When a sheet of PbClI (P3m1) (3 layers) is calculated with MS0 (remark: doubtful), the ionization potential is 6.49 eV.
We ran LDA on a sheet of Hf2ZrTiSe8 (P2) (2 layers) and found that its ionization potential is 5.74 eV.
When the (11-20) surface of LaAuO (R-3m) (8.1 Å film) is calculated with r2SCAN+D3(BJ)-ATM, the ionization potential is 3.77 eV.
When the (11-20) face of WMnBaO₆ (P312, no. 149) (7.6 Å thick layer) is calculated with LDA+U, the ionization potential is 6.14 eV.
We ran r2SCAN+D3(BJ) on Ga substituting for B in a sheet of AgBSe2 (1 in 8) (remark: doubtful) and found that its ionization potential is 5.73 eV.
When the (11-20) face of Ga₃NPSb (P3m1, no. 156) (3.7 Å thick layer) is calculated with HSE06, the ionization potential is 5.77 eV.
When the (010) face of bismuth vanadate (BiVO₄) (Pbcn, no. 60) (17.8 Å thick layer) is calculated with HISS, the ionization potential is 8.84 eV.
We ran PBEsol on the (010) face of potassium hexafluoroarsenate (KAsF₆) (C2/m, no. 12) (3.8 Å thick layer) and found that its ionization potential is 9.31 eV.
When an ultrathin sheet of zirconium disulfide (ZrS₂) is calculated with LDA, the ionization potential is 6.64 eV.
We ran HISS on the (11-20) face of Zr₂N₂Te (P6₃/mmc, no. 194) (3.7 Å thick layer) and found that its ionization potential is 6.21 eV.
When the (100) surface of BiF3 (Pnma) (16.3 Å film) is calculated with vdW-DF3-opt1, the ionization potential is 7.55 eV.
When the (110) face of BiNa₂Rb (Fm-3m, no. 225) (11.3 Å thick layer) is calculated with r2SCAN, the ionization potential is 2.67 eV.
As measured, Sn2S3 (Pnma) has an ionisation energy of 4.66 eV (single crystal, XPS valence band edge and secondary electron cutoff). When a sheet of Sn2S3 (P21/m) (2 layers) is calculated with r2SCAN+rVV10, the ionization potential is 5.73 eV.
When Pb incorporated on the Sc sublattice in a sheet of scandium thiophosphate (ScPS₄) (1-in-6 replacement) is calculated with HSEsol, the ionization potential is 6.87 eV.
We ran PBEsol on a neutral vacancy on the Bi sublattice in a sheet of RhBiBr₆ (calculated in a cell of 32 atoms) and found that its ionization potential is 6.37 eV.
We ran HSE06 on the (100) surface of Pb2AuI7 (P-1) (4.3 Å film) and found that its ionization potential is 6.60 eV.